Computed values

## L12 Ni3In, ferromagnetic order
r2SCAN results
formation energy: -0.05 eV per atom
lab value: Ni3In (P63/mmc): formation enthalpy -47.1 kJ/mol, or -0.122 eV per atom (at 298 K)

## Ti2PSb (space group P63/mmc)
vdW-DF2 results
formation energy: -0.74 eV per atom